First-principles data

| compound | space group | case | theory | remark | result | experiment |
|---|---|---|---|---|---|---|
| orthorhombic La2Pt2SiGe3 | Amm2, no. 38 | +1.5% uniaxial deformation along [001] | r²SCAN | - | first-shell Pt bond distance (max.) 2.558 Å; mean ε_trans -0.564 % | - |
| wurtzite mercury telluride | - | - | MACE-MPA-0 (machine-learned potential) | without LO-TO splitting | highest Γ-point phonon frequency 121 cm^-1 | HgTe (zinc blende, F-43m): highest zone-centre phonon = 116 cm⁻¹ (film, 1.5 K, resonant Raman scattering) |